Computed values

Ba2OTe [R-3m, no. 166] by DFT-r2SCAN => density 5.62 g/cm3, cohesion energy 4.51 eV per atom
crystal of MoS2 grown at anion share 1 and a temperature of 1000 °C, with arsenic doping of 10^18.35 per cm³ by HSE06 with charged-cell correction => acceptor ionization energy 0.162 eV
TlInF6 [R-3, no. 148], (01-12) slab by band alignment in G0W0 (on r²SCAN's bands) => quasiparticle ionisation energy (IE) from G_0W_0 11.21 eV, depth of the G0W0 conduction band minimum below the vacuum level at the most stable surface 5.02 eV
K2Zn2Be2Si3O11 [Imma, no. 74] by DFT-r2SCAN => density 3.32 g/cm3, signed distance to the hull of all other phases (positive above) -3 meV/atom, cohesion energy 5.52 eV per atom
SrCaTi2O6 [Pmc21] by DFT-r2SCAN => net magnetic moment μ 0.00 μ_B/atom
β-W by DFT-PBE => V/N 16.4 Å3/atom [expt.: volume = 16.42 Å³/atom (diffraction)]
BaTiF6 [R-3m, no. 166] by DFT-r2SCAN => V/N 14.3 Å3/atom
Ba3ZrTi2O9 [Cm, no. 8] by DFT-HSE06 => computed band gap Eg 3.69 eV
MgO: MgO with 2 B and 1 N added, and 1 Mg and 1 O removed, in charge state +1, structure a866ce by our DFT code (PBEsol) => energy relative to the starting structure -5.09 eV
O3-NaTiO2, (0001) slab by DFT-PBE => surface energy γ 0.74 J/m^2
TaIrGe [F-43m] by r²SCAN+rVV10 => E_form -0.68 eV per atom
H|Si2|H at +2.1% strain with 25×10¹² holes per cm² by DFT-r2SCAN => Stark contribution to the band-gap shift -6 meV, CET 1.70 nm
RbCuSe [P63/mmc, no. 194], neutral missing Se atom, Se-rich by DFT-r2SCAN => energy of formation 3.66 eV
KBa3(N3)Te3 [P2/m, no. 10] by DFT-HSE06 => computed band gap Eg 2.45 eV
aluminum-doped 4H-SiC with a doping concentration of 10^18.3 cm⁻³, annealed at 1200 °C after growth at 1700 °C, an anion share of 1 and a hydrogen pressure of 10^−1 bar by VASP (PBEsol with hybrid band edges) (remark: hydrogen from H2 or its compound with the anion, whichever gives it the lower chemical potential; in holes, at the solubility limit) => log10 doping limit (cm⁻³) 17.19
ErTaOs2 [P4/mmm] by DFT-PBEsol => E_form -0.32 eV per atom